Calculations on Ge1 Hf2 Pt1 in P21/m (keeping the Hf2CoGe lattice) with HISS yield a theoretical electronic band gap of 0.00 eV.

Calculations on Se in C2/c (at 4 GPa) with HSE06+D3(BJ) yield a theoretical electronic band gap of 1.04 eV. In experiments on Se (grey (trigonal), P3121) at ambient pressure, the band gap is 1.8 eV.

With optB88-vdW, we obtain for RuB (ruthenium monoboride) in Immm a theoretical electronic band gap of 0.00 eV.

Calculations on MnTe2 in R-3m (-2.4% biaxial strain in the (0001) plane, other dimensions held) with rMS-RPBEl yield a theoretical electronic band gap of 0.00 eV.

With DFT (PBEsol), we obtain for ZrTi7N4 in Amm2 (+2.4% uniaxial strain along [100], other dimensions held) a theoretical electronic band gap of 0.00 eV.

With evGW0@r²SCAN, we obtain for BaSrTi2O6 (BST 50/50) in Pmm2 a theoretical electronic band gap of 4.28 eV. Experiment gives BaSrTi2O6 (alloy, Pm-3m) a band gap of 3.46 eV (film, optical absorption edge).

Calculations on PbHfO3 in R-3 with DFT (r2SCAN) yield a theoretical electronic band gap of 3.34 eV. As measured, PbHfO3 (perovskite, Pbam) has a band gap of 3.4 eV (optical measurement).

Calculations on BiBr3 (bismuth(III) bromide) in P21/c (uniaxial [010] strain of +0.5%) with vdW-DF2 yield a theoretical electronic band gap of 2.43 eV.

With DFT (PBEsol), we obtain for Mg1 Si2 Sr1 Zn1 in I-4 a theoretical electronic band gap of 0.00 eV.

With DFT (PBEsol), we obtain for Ag3 Nb1 S3 Te1 in R3m a theoretical electronic band gap of 1.40 eV.

Calculations on Ni3Sn in P63/mmc with TM yield a theoretical electronic band gap of 0.00 eV. As measured, Ni3Sn (P63/mmc) has a band gap of 0 eV (a metal, no gap).

Calculations on Ag6 In1 Sb1 in I4/mmm with hybrid DFT (HSE06) yield a theoretical electronic band gap of 0.00 eV.

With hybrid DFT (HSE06), we obtain for SnO (tin(II) oxide) in I4/m ((100) plane strained biaxially by +1.2%) a theoretical electronic band gap of 1.63 eV. Measurements on unstrained SnO (P4/nmm) find a band gap of 0.7 eV.

Calculations on Cu2 Ga1 In1 O4 in R-3m with CAM-B3LYP yield a theoretical electronic band gap of 5.09 eV.

With r²SCAN+rVV10, we obtain for AsS (arsenic(II) sulfide) in Cmc21 a theoretical electronic band gap of 0.00 eV. When AsS (realgar, P21/c) is measured, the optical gap is 2.4 eV (photoconductivity).

With HSE12s+SOC, we obtain for Pd1 Sn6 in P4/mmm a theoretical electronic band gap of 0.00 eV.

Calculations on Pb3SnZn2Te6 in P3m1 with DFT (r2SCAN) yield a theoretical electronic band gap of 0.00 eV.

With vdW-DF2, we obtain for Ni1 O1 P1 Si1 in Pmc21 a theoretical electronic band gap of 0.00 eV.

Calculations on Cu1 La3 Se7 Sn1 in P63 with hybrid DFT (HSE06) yield a theoretical electronic band gap of 2.26 eV.

Calculations on Cu2ZnSiS4 in Pc (-1% uniaxial strain along [100]) with hybrid DFT (HSE06) yield a theoretical electronic band gap of 3.16 eV. When unstrained Cu2ZnSiS4 (wurtz-stannite, Pmn21) is measured, the band gap is 2.97 eV (300 K, indirect).

With HSE06@PBE, we obtain for Cd2 Hg1 Se4 Zn1 in Pm a theoretical electronic band gap of 1.04 eV.

Calculations on As2 La8 S3 Sb3 in C2/m (uniaxial [001] strain of +1%) with HSEsol+SOC yield a theoretical electronic band gap of 0.00 eV.

With r²SCAN0, we obtain for Cl6 Lu1 Na3 in R3 a theoretical electronic band gap of 7.95 eV.

Calculations on Ca1 Ni3 Si2 in P6/mmm with hybrid DFT (HSE06) yield a theoretical electronic band gap of 0.00 eV.